Formula  Symmetry  Case  Theory  Remark  Calculated direct band gap [eV]  lab value
Sr₃SSe₂  No. 164  (11-20) facet, t_film = 10.8 Å  HISS  -  2.936  -
In2Te3  C2/m  sheet, 1 layer  rVV10  -  0.652  bulk In2Te3 (F-43m): smallest direct gap = 1.14 eV (298 K)
Zn₂CdSe₃  No. 11  nanosheet, 2-layer  optPBE-vdW  -  1.671  -
HgMgS₂  No. 8  (010) facet, t_film = 3.8 Å  r2SCAN  -  2.554  -
BiSb3Te6  -  (010) film, about 8 Å thick (on the ordered crystal's own axes), with Se for the outermost Te  HISS  doubtful  1.239  -
Al₄GaP₂As₃  No. 119  -  HISS  -  2.572  -
Na₃Rb₂Br₅  No. 12  (010) facet, t_film = 8.9 Å  HSE12s  -  4.657  -
Ag2PdSnF8  P-1  (110) surface, 7.5 Å film  vdW-DF-cx  -  0.998  -
Pb3CdSeTe3  Cm  (010) surface, 4.4 Å film  HISS  -  2.498  -
6H-PbI₂  No. 156  nanosheet, 1 ML  PBE0@PBE  -  4.309  PbI2 (R-3m): band gap = 2.8 eV (film, 2 layers, scanning tunnelling spectroscopy)
Ag2CdSiTe4  I-42m  (100) surface, 6.3 Å film  PBEsol  -  1.499  -
Rb2AgTaS4  Fddd  (010) surface, 13.5 Å film  HSE06  -  3.001  -